DFT results

compound, space group, system, theory, E_vac − E_VBM [eV], lab value
BeP2Si(11-20) surface, "R3m, No. 160", 7.2 Å thick, PBEsol, 5.49, -
cesium tin(IV) iodide(111) surface, "Fm-3m, No. 225", 13.3 Å thick, r2SCAN, 5.87, "Cs2SnI6 (Fm-3m): ionisation energy 5.94 eV (powder, 300 K, UPS)"
rock-salt BaS, Fm-3m, "(110) surface, 13.3 Å film", LDA, 4.03, "BaS (cubic, Fm-3m): ionisation energy 4.9 eV (298 K, photoelectric threshold)"
AsPSe10Ti2Tl2, "Cm, No. 8", "2D sheet, 2 monolayers", HSE06, 6.10, -
magnesium oxide(001) surface, "Fm-3m, No. 225", 6.2 Å thick, PBE, 5.16, MgO (Fm-3m): ionisation energy 9.1 eV (UPS)
4H-tin disulfide, -, "2D sheet, number of layers: 1", PBEsol+D3, 7.07, "SnS2 (P-3m1): ionisation energy 6.44 eV (single crystal, 300 K, slight surface contamination, possible band bending, XPS)"
lead iodide, "Cmce, No. 64", "2D sheet, 3 monolayers", rev-vdW-DF2, 6.33, -
vacancy-ordered double perovskite rubidium hexachloropalladate(111) surface, -, 17.1 Å thick, PBEsol, 6.67, -
MgSn2O3, P21/m, "(010) surface, 4.0 Å film", PBE, 4.81, -
zinc blende aluminum phosphide(110) surface, "F-43m, No. 216", 17.5 Å thick, PBEsol, 5.70, -
Ge2N4Sn(010) surface, "P2_1/m, No. 11", 4.8 Å thick, PBEsol, 5.92, -
CuInSSe(010) surface, "Cc, No. 9", 8.1 Å thick, revPBE+D3(BJ), 4.88, -
indium gallium aluminum arsenide (InGaAlAs3), -, "(10-10)-oriented film, slab thickness of about 7 Å, indexed in the ordered cell, As atoms nearest the surface replaced with Sb", PBEsol+D3(BJ), 4.06, -
CsCNS, Pnma, "(100) surface, 7.9 Å film", revTPSS, 5.49, -
indium monoselenide, "R3m, No. 160", "2D sheet, number of layers: 1", r2SCAN, 6.30, -
B4 zinc oxide(10-10) surface, -, 14.2 Å thick, PBE+D4, 5.81, ionisation energy 7.82 eV ((10-10) face)